When NaLiSrBr4 [Cm] is calculated with DFT-HSE06 (remark: without LO-TO splitting), the ω_max(Γ) is 281 cm^-1.
We ran DFT-r2SCAN on Fe5Ru [Cmmm] (remark: without LO-TO splitting) and found that its ω_max(Γ) is 301 cm^-1.
When ZnMoO4 [I41/a] (at 8 GPa) is calculated with PET-OMat-S (machine-learned potential) (remark: without LO-TO splitting), the ω_max(Γ) is 791 cm^-1. Measurements on ZnMoO4 (P2/c) at ambient pressure find a highest zone-centre phonon of 878 cm⁻¹ (powder, FT-Raman).
We ran DFT-PBEsol on barium fluorotitanate [#166] (+2.4% uniaxial strain along [11-20]) (remark: without LO-TO splitting) and found that its ω_max(Γ) is 602 cm^-1.
We ran DFT-PBEsol on Ga5Al2P3Sb4 [#160] (at 4.5 GPa) (remark: without LO-TO splitting) and found that its ω_max(Γ) is 462 cm^-1.
When Al6PAs4Sb [Pmm2] is calculated with DFT-r2SCAN (remark: without LO-TO splitting), the ω_max(Γ) is 428 cm^-1.
We ran DFT-r2SCAN on Cd4Se3Te [#166] (remark: without LO-TO splitting) and found that its ω_max(Γ) is 164 cm^-1.
We ran PET-OMAD-S (machine-learned potential) on Mg2ScPb [#123] (remark: without LO-TO splitting) and found that its ω_max(Γ) is 241 cm^-1.
When GaAl3As4 [#215] (+1.5% biaxial strain in the (001) plane) is calculated with DFT-r2SCAN (remark: without LO-TO splitting), the ω_max(Γ) is 376 cm^-1.
When KRhF6 [#148] (at 15 GPa) is calculated with DFT-r2SCAN (remark: without LO-TO splitting), the ω_max(Γ) is 679 cm^-1.
When NbSe [P-6m2] is calculated with DFT-PBEsol (remark: without LO-TO splitting), the ω_max(Γ) is 273 cm^-1.
When graphite (C) [P63/mmc] (+2% uniaxial strain along [1-100]) is calculated with DFT (LDA) (remark: doubtful; without LO-TO splitting), the ω_max(Γ) is 1589 cm^-1. In experiments on unstrained C (graphite, P63/mmc), the highest zone-centre phonon is 1587 cm⁻¹ (single crystal, E1u mode, infrared-active).